First-principles data

Crystal & Symmetry & System & Method & Remark & Result & measured \\
\hline
ZrSiO4 & F-43m & - & MACE-MPA-0+D3(BJ) (machine-learned potential) & - & formation energy -3.01 eV per atom & ZrSiO4 (phase not stated): formation enthalpy = -2033.4 kJ/mol (298 K) \\
HfSSe & - & sheet & DFT-PBE & - & average two-dimensional elastic modulus E$_{2D}$ 71.49 N/m & - \\
HfVS$_{3}$Se & P3m1 & - & DFT (LDA) & - & highest spin magnetic moment among all atomic sites 1.044 μ_B & - \\
tetragonal perovskite BaTiO$_{3}$ & - & +0.8% biaxial strain in the (100) plane & r²SCAN+D3(BJ) & - & average volume per atom 12.9 Å³/atom & unstrained BaTiO3 (P4mm): volume = 12.81 Å³/atom (298 K, diffraction) \\
FeIr$_{2}$Ni & P$\bar{6}$m2 & - & PET-OMat-S (machine-learned potential) & without LO-TO splitting & highest optical phonon frequency at Γ 309 cm^-1 & - \\
HfZrTi$_{2}$Si$_{4}$ & Pm & - & PET-OMAD-S (machine-learned potential) & - & formation energy -0.89 eV per atom & - \\
Ba$_{2}$BiNbO$_{6}$ & P4/mmm & at 6 GPa & DFT-PBEsol & - & average volume per atom 15.0 Å³/atom & - \\
Fe4Co3Ni & I4/mmm & +2.4% biaxial strain in the (100) plane, other dimensions held & DFT-PBE & - & density of states N(E) averaged over approximately E$_{F}$ ± 0.2 eV 1.051 states/eV per atom; spin polarization near the Fermi level -69.78 %; highest spin magnetic moment among all atomic sites 2.860 μ_B; E$_{strain}$ 16.93 meV atom⁻¹; direction-averaged in-plane stress σ$_{ip}$ (positive for tension) 9.196 GPa & - \\